First-principles data

* NiAg3O6 (Cmmm), on the lattice of NiCu3O6: vdW-DF DOS within ~0.2 eV of EF 0.780 states/eV per atom
* Tl2GaAl2N5 (I-4m2, No. 119), same cell size and shape as In2GaAl2N5: r2SCAN meta-GGA theoretical bandgap energy 0.19 eV
* Ag4CuIn5 (P3m1, No. 156): r2SCAN meta-GGA V/N 20.3 A^3/atom
* hexagonal CdSe, under uniaxial strain of -1.2% in the [1-100] direction: OFR2 V/N 28.2 A^3/atom; vs experiment: unstrained CdSe (P63mc): volume = 28.05 Å³/atom (diffraction)
* CrInO4 (P-3m1, No. 164): HSE06 hybrid DFT mass per unit volume 3.766 g cm⁻³, mean nearest-neighbour distance 1.774 Å, length of lattice vector a 5.599 Å, c-axis lattice parameter 7.498 Å, average Cr-site bond length (4 nearest neighbors) 1.630 Å
* Cd3InTa2Pd18 (I4mm, No. 107): HSE06 hybrid DFT DOS within ~0.4 eV of EF 0.338 states/eV per atom
* Cd2BiSbO6 (R-3, No. 148): evGW@r2SCAN theoretical bandgap energy 3.14 eV
* RbAgSiBr6 (P312, No. 149): DFT (PBEsol) (remark: without LO-TO splitting) highest optical phonon frequency at Γ 334 1/cm
* GeBi2Te4 (R-3m): DFT-LDA hole effective mass mh* harmonically averaged over directions 0.166 m0
* NbNi4Al (F-43m): HSE06 hybrid DFT DOS within ~0.2 eV of EF 0.795 states/eV per atom, modulus of rigidity (Hill average) 62.38 GPa, isotropic Young's modulus in the Voigt–Reuss–Hill (VRH) scheme 170.3 GPa, elastic tensor component C11 286.2 GPa, elastic tensor component C12 172.3 GPa, elastic tensor component C44 66.29 GPa
* LaTaN2O (Fmmm), +0.75% biaxial strain in the (001) plane: HSE06 hybrid DFT theoretical smallest direct gap 1.604 eV, hole effective mass mh* harmonically averaged over directions 2.045 m0, energy difference ΔE with respect to the unstrained lattice 1.793 meV/atom, mean in-plane stress (negative in compression) 3.175 GPa; vs experiment: unstrained LaTaN2O (alloy, Imma): band gap = 2.0 eV (optical measurement)
* Cl (Cmce, No. 64), under 3 GPa pressure: HSE06+D3 V/N 23.7 A^3/atom; vs experiment: Cl (Cmce) at ambient pressure: volume = 29.12 Å³/atom (160 K, diffraction)
* Ru2CoPt4Ti (P4/mmm, No. 123): DFT-LDA (remark: not the ground state) DOS within ~0.2 eV of EF 1.218 states/eV per atom, spin polarization near EF -20.33 %, largest local spin magnetic moment μ_spin 1.665 Bohr magnetons
* CrBrI2 (Amm2, No. 38): SevenNet-l3i5 (machine-learned potential) (remark: not the ground state; doubtful: it includes the strain energy of another functional's geometry) relative total energy (Ama2 phase taken as zero) -3.37 meV/atom
* Y2AuAg3 (P4mm, No. 99): SevenNet-0 (machine-learned potential) modulus of rigidity (Hill average) 20.11 GPa, isotropic Young's modulus in the Voigt–Reuss–Hill (VRH) scheme 55.38 GPa, elastic tensor component C11 85.66 GPa, elastic tensor component C12 65.56 GPa, elastic tensor component C13 64.06 GPa, elastic tensor component C33 129.3 GPa
* MoRu6Co (Cmm2, No. 35): r2SCAN meta-GGA theoretical bandgap energy 0.00 eV